{"formula": "Sr2Pt4Si2As", "sg": "I-4m2", "xc": "r²SCAN", "V/N [A^3/atom]": 19.9}
{"formula": "Sr16YSc15O40", "sg": "Cm", "xc": "r²SCAN", "V/N [A^3/atom]": 14.6}
{"formula": "Y2Zr3Si4", "sg": "P4_12_12", "xc": "r²SCAN+rVV10", "V/N [A^3/atom]": 20.1}
{"formula": "NbSn", "sg": "Pnma", "xc": "r²SCAN", "V/N [A^3/atom]": 21.6}
{"formula": "MgGa2SnN4", "sg": "Pmn2_1", "xc": "r²SCAN", "V/N [A^3/atom]": 12.6}
{"formula": "SrGd2BeO5", "sg": "Pnma", "xc": "r²SCAN", "V/N [A^3/atom]": 12.3}
{"formula": "Pb3O4", "sg": "Pbam", "xc": "HSE", "V/N [A^3/atom]": 17.5, "experiment": "Pb3O4 (P42/mbc): volume = 18.20 Å³/atom (293 K, diffraction)"}
{"formula": "Ag4Ir3V(SO4)8", "sg": "P-1", "xc": "r²SCANh", "V/N [A^3/atom]": 12.6}
{"formula": "Sr2CrMoO6", "sg": "I4/m", "xc": "r²SCAN", "V/N [A^3/atom]": 11.9}
{"formula": "CaBiScSe4", "sg": "P2/m", "xc": "r²SCAN+rVV10", "V/N [A^3/atom]": 26.5}
{"formula": "magnesium silicofluoride", "sg": "R-3", "xc": "r²SCAN+rVV10", "V/N [A^3/atom]": 10.8}
{"formula": "CsBaVSe4", "sg": "P2_1/m", "xc": "r²SCAN+rVV10", "V/N [A^3/atom]": 32.6}
{"formula": "Sc4AsS2", "sg": "Cmcm", "xc": "r²SCAN+rVV10", "V/N [A^3/atom]": 19.0}
{"formula": "Ca2NiGe2", "sg": "C2/m", "xc": "r²SCAN", "V/N [A^3/atom]": 20.6}
{"formula": "Rb3W2N5", "sg": "I4_1", "xc": "r²SCAN", "V/N [A^3/atom]": 21.3}
{"formula": "Ti4NbIn3", "sg": "P4/mmm", "xc": "r²SCAN", "V/N [A^3/atom]": 18.5}